DFT results

Crystal  Space group  System  Functional  Remark  Result  experiment
ordered In0.25Al0.75As  P-43m  +0.75% [001] uniaxial strain  PBE  doubtful  mean electronic relative permittivity 10.86; long-wavelength refractive index (mean over directions) 3.295  -
AsMgNa  P4/nmm  at 1 GPa  PBEsol  doubtful  mean electronic relative permittivity 8.094  -
ZnIn2Se4  I-4  -  PBEsol  doubtful  mean electronic relative permittivity 8.475; long-wavelength refractive index (mean over directions) 2.911  ZnIn2Se4 (I-4): electronic permittivity = 6.84 (film, nanostructure, transmittance and reflectance)
C5Si3Ti2  P3m1  -0.5% [0001] uniaxial strain  PBEsol  doubtful  mean electronic relative permittivity 11.73; long-wavelength refractive index (mean over directions) 3.425  -